First-principles data

| Formula | Space group | Case | Method | Volume [A^3/atom] | measured |
|---|---|---|---|---|---|
| rock-salt ZrN | Fm-3m | - | r²SCAN | 12.1 | volume = 11.99 Å³/atom (diffraction) |
| AgGaS2 | P-4m2 | - | PET-OMAD-S (machine-learned potential) | 20.9 | AgGaS2 (I-42d): volume = 21.30 Å³/atom (diffraction) |
| InCuH2O2 | P-4m2 | at 8 GPa | PBE | 10.2 | - |
| perovskite BaZrS3 | Pnma | - | PET-OMAD-S (machine-learned potential) | 23.7 | - |
| TiCoSi | Pnma | - | PBEsol | 12.6 | - |
| β-Ti | - | - | r²SCAN | 17.2 | volume = 17.68 Å³/atom (298 K, diffraction) |
| HfZr2TiSi4 | Pmm2 | - | PBEsol | 16.8 | - |
| BaSnTi2O6 | Amm2 | - | SevenNet-l3i5 (machine-learned potential) | 13.5 | - |
| Er2Cr3Pd2 | Cmcm | - | PBE | 18.6 | - |
| CsBa2PI2 | P-6m2 | - | r²SCAN | 44.5 | - |
| AgAlTi2O6 | P4/mmm | - | PBE | 11.3 | - |
| MgZn3O4 | Amm2 | -1.2% biaxial strain in the (010) plane | PET-MAD-S 1.6 (machine-learned potential) | 12.2 | - |
| ZrTi3Si8 | Amm2 | -1.5% uniaxial strain along [100] | PET-MAD-S 1.6 (machine-learned potential) | 14.7 | - |
| ZrC2 | I41/amd | - | LDA | 16.1 | - |
| B2 RuAl | Pm-3m | at 2.5 GPa | LDA | 12.8 | RuAl (Pm-3m) at ambient pressure: volume = 13.39 Å³/atom (diffraction) |
| breithauptite (NiSb) | P63/mmc | -1% uniaxial strain along [0001] | PBEsol | 16.8 | unstrained NiSb (P63/mmc): volume = 17.28 Å³/atom (diffraction) |
| Cs2HgF4 | I4/mmm | +1.5% biaxial strain in the (001) plane | PBE+D3(BJ) | 22.9 | - |
| ZrCr4N5 | R-3m | - | PBE | 9.6 | - |
| BaSrHfTiO6 | Pmmm | -0.5% biaxial strain in the (001) plane | PET-MAD-S 1.6+D3(BJ) (machine-learned potential) | 13.1 | - |
| CoPtNi2 | Pmmm | - | SevenNet-l3i5 (machine-learned potential) | 12.2 | - |
| SnO2 | C2/m | - | LDA | 14.0 | SnO2 (P42/mnm): volume = 11.91 Å³/atom (diffraction) |
| RuIr5 | C2/m | -2.4% uniaxial strain along [001] | LDA | 13.7 | - |
| VMo4 | Fmmm | - | PBE | 15.3 | - |
| Sr2SnFeO6 | Fm-3m | - | SevenNet-l3i5 (machine-learned potential) | 13.1 | - |
| Ba2TiSnO6 | P4/mmm | -0.5% biaxial strain in the (001) plane | PBEsol | 13.3 | - |
| Au | Fm-3m | - | MACE-MPA-0 (machine-learned potential) | 18.1 | volume = 16.88 Å³/atom (293 K, diffraction) |
| rock-salt YSb | Fm-3m | - | r²SCAN | 29.8 | volume = 29.28 Å³/atom (diffraction) |
| Lu2Pd2Pb | P4/mbm | - | PBEsol | 20.9 | volume = 21.07 Å³/atom (diffraction) |
| Ni4MgGe | P-6m2 | at 10 GPa | revPBE | 11.9 | - |
| Ni21B6Ge2 | Fm-3m | - | PBE | 9.9 | - |
| TiTa2NbO8 | Immm | at 6 GPa | PBEsol | 11.1 | - |
| CsRbBi2F8 | P2/m | - | WC | 18.5 | - |